Simulation summary

## Mg2CdSe3 in I-4m2
a hybrid's calculation of manganese's light (HSE06 ΔSCF on r²SCAN+U's structure, scaled to measurement) results
Mn²⁺ photoluminescence (PL) energy: 2.208 eV

## Sc2GeTe in P63/mmc, treated as non-magnetic
r²SCAN results
density: 5.15 g/cm^3
cohesive energy (E_coh): 4.76 eV/atom
total DOS at the Fermi energy: 0.15 per eV per atom

## V3CAs in Cmcm
PBEsol results
formation enthalpy: -0.6 eV/atom

## Ni13Pd2 in P-1
r²SCAN results
atomic volume: 11 A^3/atom